First-principles data

- BaCu2Se2 in P-3m1: HSE06 hybrid DFT calculated E_gap 1.67 eV; vs observed: BaCu2Se2 (Pnma): band gap 1.63 eV (diffuse reflectance)
- Mo3Al5 in Cmmm: BEEF-vdW calculated E_gap 0.00 eV
- NaGaIn2Cl6 in R-3: DD-PBE0 calculated E_gap 4.12 eV
- Co2Cu2Al in I4/mmm: WC calculated E_gap 0.00 eV
- Na3AgI3Br in Pm-3m: HSE06 hybrid DFT calculated E_gap 2.06 eV
- Ta2Si3C4Ge in I-4m2, -4.5% biaxial strain in the (110) plane, other dimensions held: MS-PBEl calculated E_gap 0.00 eV
- zinc-blende BeS in F-43m, +2% biaxial strain in the (110) plane, other dimensions held: WC calculated E_gap 2.94 eV; vs observed: unstrained BeS (F-43m): band gap 5.5 eV
- TaNb2VC4 in P3m1: HSE06 hybrid DFT calculated E_gap 0.00 eV
- YCuZnAl in R3m, on the lattice of CaCuZnAl: HSE06 hybrid DFT calculated E_gap 0.00 eV
- BaSbAs in Amm2, at 1.5 GPa: HSE06 hybrid DFT calculated E_gap 0.00 eV
- RhCu5 in P4/mmm: TM calculated E_gap 0.00 eV
- Co2SnGe2 in P-3m1: SCAN calculated E_gap 0.00 eV
- ordered Hf0.5Zr0.5B2 in P6/mmm: DFT-LDA calculated E_gap 0.00 eV
- Mg3Ir2RhSn3 in P-62m, on the lattice of Mg3Ir2RhGa3: HSE12s+SOC calculated E_gap 0.00 eV
- InPS4 in I-4: DD-RSH-CAM calculated E_gap 4.00 eV; vs observed: band gap 3.44 eV
- HfPtSe2Te2 in Pm: BEEF-vdW calculated E_gap 0.00 eV
- Lu3Pd6AgAu2 in C2/m: HSE06 hybrid DFT calculated E_gap 0.00 eV
- Zn5Se3STe in Cm, +1% biaxial strain in the (001) plane: evGW0@r2SCAN calculated E_gap 2.45 eV
- scheelite-type SrZnF4: HISS calculated E_gap 8.69 eV
- Ca2ZrSnN4 in P2/m, at 4 GPa: r2SCAN meta-GGA calculated E_gap 1.49 eV
- TaPt2SSe5 in P3m1, at 2 GPa: HSE06+D3(BJ) calculated E_gap 0.00 eV
- gamma-GeSi2N4, at 5 GPa: GLLB-SC calculated E_gap 5.14 eV
- Ca6HfSe5S3 in Fmm2: DD-RSH-CAM calculated E_gap 3.53 eV
- Na2SnGeTe4 in Fmm2: SCAN+rVV10 calculated E_gap 0.41 eV
- NbAsP in P4/nmm, on the lattice of HfAsP: PBEsol+DMFT calculated E_gap 0.00 eV
- LaCuSb in P-6m2: HSE06 hybrid DFT calculated E_gap 0.00 eV
- Y2In3Ga3N8 in P3m1, on the lattice of Sc2In3Ga3N8: DSH calculated E_gap 2.15 eV
- FrInO2 in I-42d, -2% uniaxial strain along [100]: HSE06 hybrid DFT calculated E_gap 3.16 eV
- BeCdSe2 in Pmc21: HSE06 hybrid DFT calculated E_gap 2.51 eV
- Cs2K3LiF6 in C2: HSE06 hybrid DFT calculated E_gap 7.28 eV
- K3Ta2PO9 in P-3m1: HSE06 hybrid DFT calculated E_gap 3.86 eV
- Li2HfCl6 in R-3: DFT-LDA calculated E_gap 3.83 eV